Calculated properties

At the SevenNet-l3i5 (machine-learned potential) level, YTaAg2Cu8 (R3m) (+1% (0001) biaxial strain) shows a volume of 14.5 Å³ per atom.
According to SevenNet-0 (machine-learned potential), PtNiCo3 (P3m1) has a volume of 13.0 Å³ per atom.
At the PET-OMat-S (machine-learned potential) level, KBiTi2O6 (P4/mmm) (at 10 GPa) shows a volume of 11.5 Å³ per atom.
At the PBEsol level, pyrochlore Cd2Ta2O7 (-1.5% (001) biaxial strain) shows a volume of 12.5 Å³ per atom. Experiment gives unstrained Cd2Ta2O7 (Fd-3m) a volume of 12.71 Å³/atom (diffraction).
According to r2SCAN, ordered Sc0.5Ga0.5N (R3m) has a volume of 13.0 Å³ per atom.
At the vdW-DF-C09 level, Mg2CdZn2O5 (Imm2) shows a volume of 12.8 Å³ per atom.
At the GFN1-xTB (tight binding) level, Pb4SSe2Te (C2/m) shows a volume of 26.0 Å³ per atom.
According to rev-vdW-DF2, MoReTe4 (P-6m2) has a volume of 25.5 Å³ per atom.